According to LDA, SnFBr [P2_1/m, monoclinic] has a calculated Eg (direct) of 2.599 eV. At the TASK level, the (100) surface of KSnH [Ama2, orthorhombic] (film thickness 7.0 Å) (remark: doubtful) shows a calculated Eg (direct) of 2.406 eV. At the revTPSS level, the (010) surface of HgSbTeI [Cm, monoclinic] (film thickness 10.6 Å) shows a calculated Eg (direct) of 0.924 eV. According to rev-vdW-DF2, a free-standing 2D crystal of MoSTe [Pmmn, orthorhombic] (2L) has a calculated Eg (direct) of 1.171 eV. At the HISS level, the (001) surface of Mg3MoN4 [C2/m, monoclinic] (film thickness 12.1 Å) shows a calculated Eg (direct) of 3.736 eV. At the HISS level, a free-standing 2D crystal of SiSSe [P2_1/c, monoclinic] (2L) shows a calculated Eg (direct) of 4.475 eV. At the SCAN level, the (001) surface of MgZnO2 [I4_1/amd, tetragonal] (film thickness 10.6 Å) shows a calculated Eg (direct) of 3.421 eV. Experiment gives MgZnO2 (alloy, P63mc) a band gap of 4.5 eV (film). According to OFR2, the (100) surface of LaTl5S4 [C2/m, monoclinic] (film thickness 16.6 Å) has a calculated Eg (direct) of 1.336 eV. According to HSE06, the (110) surface of anatase TiO2 [I4_1/amd, tetragonal] (film thickness 6.7 Å) has a calculated Eg (direct) of 3.724 eV. When bulk TiO2 (anatase, I41/amd) is measured, the smallest direct gap is 3.98 eV (experiment quoted from earlier work). At the HSE06 level, the (001) surface of AgAuTe [C2/m, monoclinic] (film thickness 5.6 Å) (remark: doubtful) shows a calculated Eg (direct) of 1.027 eV. At the r2SCAN level, the (101) surface of Rb2Hg2SnI4 [I4/mmm] (18.8 Å film) shows a calculated Eg (direct) of 0.785 eV. At the HSE06 level, Mg2CdO3 [Cc] shows a calculated Eg (direct) of 3.247 eV. At the HSE12 level, the (010) surface of CsThS2F [P21/m] (8.4 Å film) shows a calculated Eg (direct) of 3.771 eV. At the HSE06 level, the (001) surface of Hg3ZrSe2Br6 [P2_1/c, monoclinic] (film thickness 13.5 Å) shows a calculated Eg (direct) of 2.535 eV. According to LDA, the (010) surface of Bi2InS4Cl [C2/m] (3.9 Å film) has a calculated Eg (direct) of 2.130 eV. According to HSE06, K2PdS2 [Immm, orthorhombic] has a calculated Eg (direct) of 2.846 eV. At the HSE06+D3 level, a free-standing 2D crystal of ZrBrCl [P2_1/m, monoclinic] (layer count 1) shows a calculated Eg (direct) of 1.149 eV and a harmonic mean of the directional hole effective masses of 0.948 m0. At the r²SCAN+rVV10 level, Pb4SnSe2Te3 [Imm2, orthorhombic] shows a calculated Eg (direct) of 0.544 eV. According to evGW0@r²SCAN, the (10-10) surface of CsMgBr3 [P6_3/mmc, hexagonal] (film thickness 6.5 Å) (remark: doubtful) has a calculated Eg (direct) of 7.685 eV. At the TASK level, Au2ZnAt4 [I-42m] shows a calculated Eg (direct) of 0.998 eV. According to r²SCAN+rVV10, a sheet of HfSeTe [P-3m1] (5 layers) (remark: doubtful: the gap is so narrow that the bands may be crossed or inverted) has a calculated Eg (direct) of 0.932 eV. At the HISS level, a free-standing 2D crystal of W3Mo2S5Se5 [Cm, monoclinic] (layer count 1) shows a calculated Eg (direct) of 2.113 eV and a harmonic mean of the directional hole effective masses of 0.398 m0. At the PBEsol level, the (001) surface of SiSn [P4_322, tetragonal] (slab thickness 4.5 Å, H-passivated) shows a calculated Eg (direct) of 2.457 eV. According to LDA (VWN), hexagonal ZnIn2S4 [P6_3mc, hexagonal] has a calculated Eg (direct) of 0.177 eV. In the lab, it shows a band gap of 2.4 eV (hexagonal, powder, UV-vis diffuse reflectance). According to HISS, the (100) surface of Ag2Ga2SSe3 [C2] (10.9 Å film) has a calculated Eg (direct) of 2.748 eV. According to HSEsol, the (110) surface of SrAuP [P2_13, cubic] (film thickness 9.3 Å) has a calculated Eg (direct) of 1.218 eV. According to PBEsol, the (11-20) surface of MgHg2ZnS4 [R3m, rhombohedral] (film thickness 10.1 Å) has a calculated Eg (direct) of 1.371 eV. According to r2SCAN, the (11-20) surface of ZnSe [R3m, rhombohedral] (film thickness 4.0 Å) has a calculated Eg (direct) of 3.080 eV. Measurements on ZnSe (F-43m) find a band gap of 2.7 eV (p-type). At the optB88-vdW level, the (110) surface of IrInO4 [I4_1md, tetragonal] (film thickness 4.6 Å) shows a calculated Eg (direct) of 0.214 eV. According to HISS, the (010) surface of SrCaO4 [C2/m, monoclinic] (film thickness 7.1 Å) has a calculated Eg (direct) of 4.516 eV. At the HSE06 level, the (001) surface of scheelite-type BaMoO4 (film thickness 6.3 Å) shows a calculated Eg (direct) of 5.663 eV. Experiment gives BaMoO4 (I41/a) an optical gap of 4.43 eV (at an unstated temperature, by optical absorption, on a single crystal). According to HISS, RbCl2 [I4/mmm, tetragonal] has a calculated Eg (direct) of 4.891 eV.